## rhombohedral TiGa₃O₆ in R3, at the lattice parameters of TiIn₃O₆
PW91 results
density of states within about 0.2 eV of the Fermi level: 0.202 states/eV per atom

## cubic GaAlSb₂ in F4̄3m
LAK results
remark: doubtful: it includes the strain energy of another functional's geometry
energy relative to the P-4m2 order: -0.848 meV/atom

## olivine-type BeAl₂O₄, +2.25% shear deformation between [001] and [100]
DFT-PBE results
mean electron effective mass: 0.42 m_e

## orthorhombic SnHfO₄ in Cmmm
DFT (LDA) results
remark: without LO-TO splitting
highest zone-center phonon frequency: 785 cm-1

## tetragonal CdFeO₂ in P4/mmm, at the lattice parameters of MgCdO₂
PET-OMat-S (machine-learned potential) results
elastic constant C44: 45.36 GPa
Poisson's ratio (Hill average): 0.386
longitudinal speed of sound in a polycrystal: 5.354 km/s
transverse speed of sound in a polycrystal: 2.306 km/s
elastic Debye temperature: 338.5 K

## cubic Rb₃Bi, +1.5% strain along the [111] axis, no transverse cell relaxation
HSEsol results
calculated band gap: 0.4 eV

## orthorhombic Ni₃Pd in Cmmm
DFT-PBE results
volume: 12 Å³/atom

## Ga2AlInAs3Sb in Pmm2, -1.5% biaxial strain in the (010) plane
DFT-PBEsol results
density of states within about 0.2 eV of the Fermi level: 0.018 states/eV per atom
energy relative to the unstrained cell: 4.624 meV/atom
mean in-plane stress, positive in tension: -1.916 GPa

## TiO2 in P3121, +0.8% uniaxial strain along [1-100]
MACE-MPA-0 (machine-learned potential) results
volume: 20 Å³/atom
expt.: unstrained TiO2 (P42/mnm): volume 10.39 Å³/atom (300 K, diffraction)

## cubic NiPdRh₄S₈ in F4̄3m
DFT-r2SCAN results
remark: doubtful: it includes the strain energy of another functional's geometry
formation energy: -0.6 eV/atom

## trigonal CdHgSeTe in P3m1
MS2 results
calculated band gap: 0.0 eV

## orthorhombic Cu₅NiSn₂ in Amm2, under 10 GPa
DFT-PBEsol results
longest distance from Cu to its first shell of neighbours: 2.828 Å
change in volume: -6.026 %